Simulation summary

Q: What does DFT-LDA give for Au [Fm-3m]?
A: The B0 is 194 GPa.
In experiments on Au (Fm-3m), the bulk modulus is 173.2 GPa (298 K, isothermal).

Q: What does DFT (PBE) give for AlCuPt [P3m1, #156] (with the lattice vectors of NiCuAl)?
A: The density of electronic states g(E) within roughly 0.2 eV on either side of the Fermi level is 0.457 states/eV per atom and the mean Fermi velocity ⟨vF⟩ is 7.128 10⁵ m/s.

Task: estimate the PET-OMat-S (machine-learned potential) result for Y2InN3 [I4/mmm].
Answer: B0 147 GPa

Q: What does HSE06@PBE give for rhombohedral caesium germanium iodide (under biaxial strain of +1% in the (11-20) plane, other dimensions fixed)?
A: The calculated Eg^dir is 1.139 eV.
In the lab, unstrained CsGeI3 (R3m) shows a band gap of 1.63 eV.

Task: estimate the DFT (PBEsol) result for Co3Fe2Ni3 [P4mm, #99].
Answer: a-axis lattice constant 3.488 Å, c 6.962 Å, theoretical density 9.107 g/cm^3 and average distance from each atom to its closest neighbor 2.455 Å

Q: What does DFT-LDA give for CdHg2Mg2Te5 [I-4m2, #119] (-3% isotropic strain within the (110) plane)?
A: The a-axis lattice constant is 4.587 Å, the c is 30.83 Å, the theoretical density is 6.159 g/cm^3, the average distance from each atom to its closest neighbor is 2.757 Å, the minimum first-shell coordination distance d_min of Hg is 2.781 Å and the maximum first-shell Hg–neighbour separation r_max is 2.784 Å.

Task: estimate the r2SCAN meta-GGA result for Cu2O (dicopper oxide) [Pn-3m, #224] (uniaxial strain ∥ [111]: +1.5%).
Answer: calculated Eg^dir 0.798 eV
As measured, unstrained Cu2O (Pn-3m) has a band gap of 2.17 eV.

Task: estimate the r2SCAN meta-GGA result for a 2D sheet of SSe3SnTi (+3% uniaxial strain along the shortest lattice vector).
Answer: a-axis lattice constant 3.757 Å, b 6.411 Å, average distance from each atom to its closest neighbor 2.544 Å, thickness between the outermost atoms 3.091 Å, minimum first-shell coordination distance d_min of S 2.379 Å and maximum first-shell S–neighbour separation r_max 2.625 Å

Task: estimate the GFN1-xTB (tight binding) result for GaInN2 [P-4m2, #115] (uniaxial strain ∥ [110]: +2%).
Answer: energy relative to the unstrained structure 1.430 meV per atom and uniaxial stress (tension positive) 1.567 GPa

Q: What does TPSS give for a sheet of BiSbTe3 (-1.5% uniaxial strain in its plane, at right angles to a shortest lattice vector)?
A: The ionization potential (IP) is 5.10 eV.

Task: estimate the PET-OMAD-S (machine-learned potential) result for K3Sb [P63/mmc].
Answer: heat of formation -0.41 eV per atom
As measured, K3Sb (P63/mmc) has a formation enthalpy of -188 kJ/mol (hexagonal DO18, 298 K).

Q: What does MACE-MPA-0 (machine-learned potential) give for C2NTa6 [P312, #149] (under biaxial strain of +1.5% in the (0001) plane, other dimensions fixed)?
A: The energy relative to the unstrained structure is 11.96 meV per atom and the mean in-plane normal stress in the tension-positive convention is 8.924 GPa.

Task: estimate the PET-OMat-S (machine-learned potential) result for AlCuNi [P3m1, #156].
Answer: Voigt–Reuss–Hill shear modulus 52.02 GPa, Hill Young's modulus EH 138.1 GPa, C11 200.3 GPa, C12 99.03 GPa, C13 83.12 GPa and C33 278.4 GPa

Task: estimate the GLLB-SC result for B1 rubidium fluoride (under biaxial strain of -3% in the (110) plane, other dimensions fixed) (remark: doubtful).
Answer: harmonic mean of the directional hole effective masses 2.971 mₑ

Task: estimate the MACE-MPA-0 (machine-learned potential) result for Al4CuRh [P4/mmm, #123].
Answer: B0 111 GPa

Task: estimate the r2SCAN meta-GGA result for O6RuTiV2 [R3, #146].
Answer: largest local magnetic moment (spin contribution) 1.884 μ_B

Task: estimate the DFT (PBE) result for a 2D sheet of InS (indium(II) sulfide).
Answer: harmonic mean of the directional hole effective masses 3.668 mₑ

Task: estimate the r2SCAN meta-GGA result for cubic PbZrO3 [Pm-3m] (started as Pm-3m).
Answer: calculated Eg^dir 2.882 eV

Task: estimate the DFT (PBEsol) result for Ni2PdPt [I-4m2, #119].
Answer: volume per atom 12.7 Å3/atom

Task: estimate the revPBE+D3 result for AsH18Na3P2 [P-3m1, #164] (+1.5% isotropic strain within the (10-10) plane).
Answer: energy relative to the unstrained structure 0.101 meV per atom and mean in-plane normal stress in the tension-positive convention 0.750 GPa

Q: What does RPBE give for BiSbTi6 [P-6m2, #187]?
A: The volume per atom is 19.0 Å3/atom.

Task: estimate the rev-vdW-DF2 result for CuMgO2 [P4mm, #99].
Answer: heat of formation -1.56 eV per atom

Q: What does PBE+D3(BJ) give for CdNiO4 [Amm2, #38] (under 5 GPa pressure)?
A: The maximum first-shell O–neighbour separation r_max is 2.492 Å and the volume strain εV is -3.368 %.

Q: What does DFT (PBE) give for YInN2 [I4/mmm]?
A: The volume per atom is 14.0 Å3/atom.

Task: estimate the GFN1-xTB (tight binding) result for Ge3Sn [P-6m2, #187].
Answer: frequency of the lowest Γ-point optical mode (negative values denote imaginary frequencies) 28.68 cm⁻¹

Q: What does MACE-MPA-0 (machine-learned potential) give for FeB-type hafnium monosilicide [Pnma, #62] (uniaxial strain ∥ [100]: -1%)?
A: The volume per atom is 16.9 Å3/atom.
In the lab, unstrained HfSi (Pnma) shows a volume of 16.97 Å³/atom (diffraction).

Task: estimate the PW91 result for As4Au4Co4LaY [Pm, #6].
Answer: density of electronic states g(E) within roughly 0.4 eV on either side of the Fermi level 0.756 states/eV per atom, spin polarization ratio near the Fermi energy -24.11 % and largest local magnetic moment (spin contribution) 0.687 μ_B

Task: estimate the HSE06@PBE result for ZnO [P63/mmc].
Answer: calculated Eg^dir 2.393 eV
In experiments on ZnO (P63mc), the band gap is 3.37 eV (powder, 10 K, photoluminescence).

Q: What does DFT (PBE) give for AlInSb2 [F-43m, #216]?
A: The me* is 0.05 mₑ.

Q: What does PET-OMat-S (machine-learned potential) give for ScAlO3 perovskite [Pnma] (-0.75% biaxial strain in the (010) plane)?
A: The energy relative to the unstrained structure is 1.350 meV per atom and the mean in-plane normal stress in the tension-positive convention is -3.068 GPa.

Task: estimate the r2SCAN meta-GGA result for As3CsZn4 [P4/mmm, #123].
Answer: heat of formation -0.41 eV per atom

Task: estimate the HSE06@PBE result for CdHg2Te3 [C2] (+1.5% uniaxial strain along [100]).
Answer: calculated bandgap energy 0.83 eV